Calculated properties

crystal	space group	system	experimental value	method	remark	ionization energy [eV]
ZrSiN2F2	-	slab model of the (010) surface, film thickness ~7 Å, plane indexed on the ordered lattice, Cl replacing the outermost F atoms	-	PW91	-	5.93
zirconia	#29	(100) surface, 10.6 Å thick film	-	HSE06@PBE	-	8.32
CuPt-ordered In0.5Ga0.5Sb	-	(11-20) surface, 6.8 Å thick film	-	HSEsol	-	5.04
Mo4GaS8	#216	(001) surface, 4.8 Å thick film	-	r²SCAN+D3(BJ)-ATM	doubtful	5.01
3C-silicon carbide	#216	(110) surface, film thickness: 9.2 Å, termination: H	-	GGA-PBE	-	5.11
GaInPSb	#160	(11-20) surface, 6.4 Å thick film	-	GGA-PBE	-	4.83
alpha-tin selenide	#62	ultrathin sheet, layer count 4	SnSe (orthorhombic (GeS-type, Pnma)): ionisation energy = 4.92 eV ((100) face, XPS secondary cut-off)	HSE	-	4.66
silver indium selenide	#156	(11-20) surface, 6.4 Å thick film	-	GGA-PBEsol	-	5.35
HfZrSe4	-	sheet	-	GGA-PBEsol	-	5.50
ordered CdS0.5Se0.5	#156	(11-20) surface, 6.3 Å thick film	-	AM05	-	5.94
rocksalt potassium chloride	-	(110) surface, 13.3 Å thick film	KCl (Fm-3m): ionisation energy = 8.6 eV (slow-electron absorption)	LDA	-	5.78
Sc2TiSiO7	#8	(010) surface, 8.7 Å thick film	-	WC	-	6.38
ordered Mg0.5Zn0.5Cl2	#12	ultrathin sheet, layer count 2	-	PBE+D3(BJ)	-	7.90
ordered TaAs0.5P0.5	#44	(010) surface, 3.4 Å thick film	-	GGA-PBE	-	4.80
NaLiS2	C2/m	(010) surface, 9.2 Å film	-	GGA-PBE	-	4.88
ZnH2O2	-	ultrathin sheet	-	LDA	-	4.22